Calculated properties

formula & space group & system & functional & result & experiment \\
\hline
As2K2Ti & Ibam & - & HSE06 & calculated band-gap energy 0.93 eV & - \\
HgCd4Te5 & R3m & - & G0W0 with spin-orbit coupling & calculated band-gap energy 0.86 eV & HgCd4Te5 (alloy, F-43m): band gap 1.05 eV (300 K, optical transmission) \\
NSb3Th & P4/nmm & - & PBEsol & shear elastic modulus 32 GPa; Young's modulus E 84 GPa & - \\
AlO4V2 & P2/m & - & r²SCAN & E_form -2.65 eV atom⁻¹ & - \\
BeGaSiBN4 & I-4 & - & r²SCAN & volume 8.3 Å³/atom & - \\
AsCaLi & Pnma & - & r²SCAN+rVV10 & volume 20.2 Å³/atom & - \\
Mg3N4W & Pnma & - & r²SCAN+rVV10 & bulk elastic modulus 119 GPa & - \\
TaIr4Si & P21/m & (023) surface & r²SCAN & WF 5.22 eV & - \\